* Ge8Sn4SeSTe10 (Cm, monoclinic): DFT (LDA) (remark: doubtful: it includes the strain energy of another functional's geometry) Ge4Sn2SeTe5–Ge4Sn2STe5 mixing energy (P3m1 endmembers as reference) 0.531 meV per atom
* rutile MgF2: AM05 ΔHf -3.54 eV/atom [expt.: formation enthalpy = -1120 kJ/mol, or -3.88 eV/atom (298 K, thermochemical tables)]